Computed values

Within PET-MAD-S 1.6 (machine-learned potential), hexagonal ZrO in P-62m (+1.6% uniaxial strain along [1-100]) is found to have a volume of 13 Å³/atom. In experiments on unstrained ZrO (Fm-3m), the volume is 12.33 Å³/atom (diffraction).
LiScC in No. 216 (-1% uniaxial strain along [111]) was studied in DFT (r2SCAN), where its lattice constant a equals 5.312 Å, its density equals 2.833 g/cm³, its mean distance to the nearest neighbour equals 2.278 Å, its shortest distance from Li to its first shell of neighbours equals 2.273 Å, its longest distance from Li to its first shell of neighbours equals 2.309 Å and its mean transverse strain equals 0.314 %.
Within SevenNet-0 (machine-learned potential), PbTi2SnO6 in No. 38 (+3.6% biaxial strain in the (001) plane) is found to have an energy relative to the unstrained cell of 15.20 meV/atom and a mean in-plane stress, positive in tension of 4.932 GPa.
Within hybrid DFT (HSE06), InB3P2As2 in No. 156 is found to have a lowest optical phonon at the zone centre (negative if imaginary) of 33.79 cm⁻¹.
MgTi3N in No. 221 was studied in PET-OMAD-S (machine-learned potential), where its volume equals 14 Å³/atom.
In2Ga5N6Sb in No. 160 was studied in PET-OMAD-S (machine-learned potential), where its lowest optical phonon at the zone centre (negative if imaginary) equals 17.40 cm⁻¹.
TaAu3 in No. 123 was studied in DFT (r2SCAN), where its volume equals 17 Å³/atom.
Within DFT (PBEsol), Ca2Rh3Mg in No. 166 is found to have a lowest optical phonon at the zone centre (negative if imaginary) of 61.36 cm⁻¹.